{"formula": "Na2Co2(C2O4)3·2H2O", "sg": "P21/c, no. 14", "xc": "HSE", "calculated least direct gap [eV]": 4.36}
{"formula": "Sr3TeO6", "sg": "R-3, no. 148", "xc": "HSE", "calculated least direct gap [eV]": 5.53, "calculated band gap with spin-orbit coupling [eV]": 5.16, "calculated least direct gap with spin-orbit coupling [eV]": 5.53}
{"formula": "CuMn7(PO4)12", "sg": "P1", "xc": "HSE", "calculated least direct gap [eV]": 0.27}
{"formula": "ScTl2LiF6", "sg": "Fm-3m, no. 225", "xc": "HSE", "calculated least direct gap [eV]": 5.52, "calculated band gap with spin-orbit coupling [eV]": 5.29, "calculated least direct gap with spin-orbit coupling [eV]": 5.29}
{"formula": "RbCsGeO2S", "sg": "C2/m, no. 12", "xc": "HSE", "calculated least direct gap [eV]": 4.30, "calculated band gap with spin-orbit coupling [eV]": 4.10}
{"formula": "OsSrO5", "sg": "Cc, no. 9", "xc": "r²SCAN", "calculated least direct gap [eV]": 1.99, "calculated band gap with spin-orbit coupling [eV]": 1.76}
{"formula": "WSrON2", "sg": "Pca21, no. 29", "xc": "r²SCAN", "calculated least direct gap [eV]": 1.34, "calculated band gap with spin-orbit coupling [eV]": 1.32}
{"formula": "Np3CdK2O12", "sg": "C2/m, no. 12", "xc": "HSE", "calculated least direct gap [eV]": 2.91}
{"formula": "C7H9N", "sg": "Fdd2", "xc": "HSE", "calculated least direct gap [eV]": 5.25, "calculated band gap with spin-orbit coupling [eV]": 5.24}
{"formula": "CuGeO3", "sg": "Pbam, no. 55", "experimental value": "CuGeO3 (dehydrated dioptase type, R-3): band gap = 3.47 eV (powder, 300 K, UV-VIS reflectance)", "xc": "HSE", "calculated least direct gap [eV]": 4.03}
{"formula": "MoZr2O6", "sg": "P-1, no. 2", "xc": "HSE", "calculated least direct gap [eV]": 1.79}
{"formula": "UBiRb2Te4", "sg": "P2/m, no. 10", "xc": "HSE", "calculated least direct gap [eV]": 1.20}